Simulation summary

We ran DFT-PBE on B1 strontium monoxide and found that its atomic volume is 17.6 A^3/atom. Measurements on it find a volume of 17.18 Å³/atom (diffraction). We ran DFT-r2SCAN on ordered Sn$_{0.5}$Si$_{0.5}$O$_2$ (Cmmm) and found that its atomic volume is 9.9 A^3/atom. We ran DFT-r2SCAN on AlBAs2 (P-4m2) and found that its atomic volume is 18.1 A^3/atom. When ordered Hf$_{0.5}$Ti$_{0.5}$Se$_2$ (Cmmm) is calculated with DFT-PBEsol, the atomic volume is 23.7 A^3/atom. When ordered RuGe$_{0.75}$Sn$_{0.25}$ (R3) is calculated with PET-OMat-S (machine-learned potential), the atomic volume is 15.4 A^3/atom. We ran PET-OMAD-S (machine-learned potential) on NbBSi$_2$ (R3m) (+3% biaxial strain in the (0001) plane) and found that its atomic volume is 13.7 A^3/atom. When Sn4GeSi7 (Pm) is calculated with PET-OMAD-S (machine-learned potential), the atomic volume is 24.5 A^3/atom. We ran MACE-MPA-0 (machine-learned potential) on Mo$_2$Nb$_2$CN$_3$ (I4/mmm) (at 10 GPa) and found that its atomic volume is 10.5 A^3/atom. When YScInN$_3$ (P3m1) is calculated with DFT-PBE, the atomic volume is 13.0 A^3/atom. When TiNbCo$_4$ (Pmma) (+1.6% biaxial strain in the (010) plane) is calculated with PET-OMat-S (machine-learned potential), the atomic volume is 12.7 A^3/atom. We ran SevenNet-l3i5 (machine-learned potential) on hcp cobalt metal and found that its atomic volume is 10.8 A^3/atom. Measurements on it find a volume of 11.08 Å³/atom (diffraction). When RuNb$_3$O$_8$ (Immm) is calculated with MACE-MPA-0 (machine-learned potential), the atomic volume is 11.9 A^3/atom. When NbTi$_3$C$_4$ (Pmmm) (-1.2% biaxial strain in the (001) plane) is calculated with GFN1-xTB (tight binding), the atomic volume is 9.2 A^3/atom. We ran DFT-PBEsol on sodium lanthanum titanate (NaLaTi$_2$O$_6$) (P4/mmm) and found that its atomic volume is 11.5 A^3/atom. When SnC$_3$ (P-4m2) (+0.8% uniaxial strain along [001]) is calculated with DFT-PBE, the atomic volume is 10.4 A^3/atom. When CaZrRh$_2$In$_{10}$ (Pmmm) (-2.4% uniaxial strain along [001]) is calculated with PET-MAD-S 1.6 (machine-learned potential), the atomic volume is 22.1 A^3/atom.